| Crystal | Symmetry | System | Functional | Remark | Result | experimental value |
|---|---|---|---|---|---|---|
| MgBiS<sub>2</sub>Br | C2/m, #12 | - | r2SCAN | - | mean distance from Br to its 2 nearest neighbours 2.680 Å | - |
| Pb<sub>2</sub>Fe<sub>2</sub>OS<sub>2</sub>F<sub>2</sub> | I4/mmm, #139 | -3% equibiaxial strain in (001) | HSE06 | doubtful | calculated band gap 1.37 eV | - |
| β-Ca<sub>3</sub>N<sub>2</sub> | - | - | r2SCAN | - | lattice constant a 6.161 Å; lattice constant c 16.51 Å; density 2.721 g/cm³; mean distance to the nearest neighbour 2.402 Å | a = 6.199, c = 16.63 Å; Ca3N2 (α, Ia-3): density 2.67 g/cm³ (X-ray) |
| η-Hf3N2 | R-3m | - | HSE06+D3(BJ) | - | calculated band gap 0.00 eV | - |
| Na3As | P63/mmc | - | HSE06 | - | calculated smallest direct gap 0.774 eV | - |
| Mg2HfZr7Zn2 | I4mm | +3% uniaxial strain along [001], other dimensions held | HSE06 | - | calculated band gap 0.00 eV | - |
| Zn<sub>2</sub>Al<sub>3</sub> | R-3m, #166 | - | r2SCAN+SOC | - | volume 15.4 Å³ per atom | - |
| ZnSnAsSb | R3m, #160 | - | SevenNet-l3i5 (machine-learned potential) | - | volume 29.1 Å³ per atom | - |